First-principles data

Formula & Symmetry & System & Method & Remark & Result & experiment \\
\hline
ordered Ta$_{0.8125}$Nb$_{0.1875}$ & #38 & neutral Nb vacancy defect (next to 2 Nb and 6 Ta), 32-site supercell & HSE & doubtful & density of states within about 0.4 eV of the Fermi energy 0.973 states/eV per atom & - \\
Hg2Mg3STe2Se2 & Pm & - & TASK & - & theoretical band-gap energy 0.7 eV & - \\
Au1 La2 Rh3 & #166 & neutral Au vacancy defect, 24-site supercell & OFR2 & - & density of states within about 0.4 eV of the Fermi energy 0.716 states/eV per atom & - \\
ordered In$_{0.25}$Al$_{0.75}$P$_{0.25}$As$_{0.75}$ & #156 & neutral Al vacancy defect (site 1 of 3), 32 atoms per supercell, pure elements as reference & LDA & doubtful: it includes the strain energy of another functional's geometry & formation energy 4.4 eV & - \\
GdCu2In & Fm-3m & (110) surface, 7.0 Å film & HSE & - & theoretical band-gap energy 0.0 eV & - \\
Ga12 Sc3 Zr1 & #123 & - & BEEF-vdW & - & density of states within about 0.4 eV of the Fermi energy 0.369 states/eV per atom & - \\
Ag1 Al1 La4 Zn2 & #166 & - & PET-MAD-S 1.6 (machine-learned potential) & - & V/N 27 A^3/atom & - \\
SrRuZnP & P4/nmm & (100) surface, 11.8 Å film & vdW-DF-C09 & - & WF 3.0 eV & - \\
Bi1 Co1 Cu1 In1 & #26 & (110) slab, 12.9-Å-thick slab & BEEF-vdW & - & WF 4.4 eV & - \\
ordered Ge$_{0.5625}$Si$_{0.4375}$ & #8 & Al substituting for Ge (site 8 of 9), 1 out of 18 & r²SCAN & - & substitution energy 0.6 eV & - \\
Al3 As1 Sb2 & #186 & - & GGA-PBEsol & - & lowest zone-center optical phonon frequency (negative if imaginary) 32.38 cm-1 & - \\
Nb3 W13 & #38 & - & GGA-PBEsol & - & V/N 16 A^3/atom & - \\
Cd3 S2 Te1 & #186 & neutral Cd-on-Te antisite defect, 48-site supercell & LDA & - & theoretical E$_{LUMO}$ − E$_{HOMO}$ 0.000 eV & - \\
GdF3 & Pnma & - & GGA-PBEsol & - & net spin moment 1.8 μ_B/atom & saturation moment per atom = 1.75 μB (powder, 2 K, VSM magnetometry) \\
Ni3MoAl2B4 & Cm & - & SevenNet-l3i5 (machine-learned potential) & doubtful: it relaxed to a cell whose proportions differ from the given one's by over 8% & V/N 10 A^3/atom & - \\
ScZr2Al & P4/mmm & neutral Zr vacancy, 32-atom cell, from the pure elements & HSE & doubtful: it includes the strain energy of another functional's geometry & formation energy 1.8 eV & - \\